Calculated properties

Ti₃Co₃Ge₂Si (#189)
functional: DFT-PBEsol
average volume per atom: 13.0 Å³ per atom

GaAl5P6 (Pm)
functional: HSE06@PBE
theoretical band gap: 2.29 eV

ScGa₃O₆ (#146)
functional: DFT-PBE
average volume per atom: 10.5 Å³ per atom

CaBi3 (Pm-3m)
functional: PET-MAD-S 1.6 (machine-learned potential)
average volume per atom: 30.6 Å³ per atom

Sr₄Cl₅F₃ (#215), fixed Ca₄Cl₅F₃ cell
functional: DFT-PBEsol
remark: doubtful
m_h* (harmonic average over directions): 1.056 m0

L12 YPt3 (Pm-3m)
functional: DFT-PBEsol
average volume per atom: 16.7 Å³ per atom
measured: volume = 16.93 Å³/atom (diffraction)

NbCo₂Al (#123)
functional: DFT-r2SCAN
density of electronic states g(E) within roughly 0.2 eV on either side of the Fermi level: 0.657 states/eV per atom
average Fermi velocity: 4.240 10⁵ m/s

zinc-blende ZnS, +1% [111] uniaxial strain
functional: PW91
energy relative to the unstrained structure: 0.552 meV per atom
σ (uniaxial, tension positive): 0.919 GPa

AgAlOSe (#25), pressure: 2 GPa
functional: r2SCAN+D3(BJ)
remark: doubtful
density of electronic states g(E) within roughly 0.2 eV on either side of the Fermi level: 0.299 states/eV per atom

In₄GaAs₅ (#160), fixed In₄GaSb₅ cell
functional: DFT-HSE06
theoretical band gap: 0.00 eV
measured: In0.8Ga0.2As (alloy, zinc blende, F-43m): band gap = 0.55 eV (film, 77 K, photoluminescence)

MgZn₅O₆ (#156), +2% [1-100] uniaxial strain
functional: DFT-PBEsol
remark: doubtful
σ (uniaxial, tension positive): 2.426 GPa

Sb₂SSeTe (#160)
functional: PBE+D3(BJ)
average volume per atom: 26.8 Å³ per atom